First-principles data

Q: What does DFT-HSE06 give for Lu (P63/mmc) (+2% biaxial strain in the (11-20) plane) (remark: without LO-TO splitting)?
A: The highest zone-center phonon is 115 cm-1.

Task: estimate the optPBE-vdW result for Cd2OS (P3m1) (remark: without LO-TO splitting).
Answer: highest zone-center phonon 392 cm-1

Task: estimate the DFT-r2SCAN result for β-MoB (Cmcm) (+0.8% biaxial strain in the (001) plane) (remark: without LO-TO splitting).
Answer: highest zone-center phonon 705 cm-1

Task: estimate the DFT-HSE06 result for Na2CaSnCl6 (R3) (remark: without LO-TO splitting).
Answer: highest zone-center phonon 229 cm-1

Task: estimate the DFT-r2SCAN result for K2CdHgSb2 (P-6m2) (remark: without LO-TO splitting).
Answer: highest zone-center phonon 165 cm-1

Task: estimate the DFT-PBEsol result for AcAg2BSe3S (P1) (remark: without LO-TO splitting).
Answer: highest zone-center phonon 643 cm-1

Task: estimate the PET-OMat-S (machine-learned potential) result for Mg2PtPd (P4/mmm) (remark: without LO-TO splitting).
Answer: highest zone-center phonon 309 cm-1

Task: estimate the DFT-HSE06 result for ordered In0.2Ga0.8N (I-4m2) (remark: without LO-TO splitting).
Answer: highest zone-center phonon 709 cm-1

Task: estimate the PET-MAD-S 1.6 (machine-learned potential) result for Ga2Se2Te (I41md) (remark: without LO-TO splitting).
Answer: highest zone-center phonon 285 cm-1

Task: estimate the DFT-r2SCAN result for Co2B (dicobalt boride) (I4/mcm) (remark: without LO-TO splitting).
Answer: highest zone-center phonon 529 cm-1

Task: estimate the DFT-PBEsol result for Fe2CoGe (P4/mmm) ((100) biaxial strain, ε = +1%) (remark: without LO-TO splitting).
Answer: highest zone-center phonon 290 cm-1

Q: What does GFN1-xTB (tight binding) give for InB3N4 (P-43m) (remark: without LO-TO splitting)?
A: The highest zone-center phonon is 892 cm-1.

Q: What does DFT-HSE06 give for Mn2PdGe (P4/mmm) (remark: without LO-TO splitting)?
A: The highest zone-center phonon is 230 cm-1.

Q: What does DFT-r2SCAN give for Eu2Mg2SiGe (Pmc21) (remark: without LO-TO splitting)?
A: The highest zone-center phonon is 280 cm-1.

Q: What does DFT-r2SCAN give for CuAu-type copper indium disulfide ((110) biaxial strain, ε = -1.5%) (remark: without LO-TO splitting)?
A: The highest zone-center phonon is 310 cm-1.
In experiments on unstrained CuInS2 (I-42d), the highest zone-centre phonon is 328 cm⁻¹ (infrared spectroscopy).

Q: What does HSEsol give for PdNi2Ga (P4/mmm) (remark: without LO-TO splitting)?
A: The highest zone-center phonon is 254 cm-1.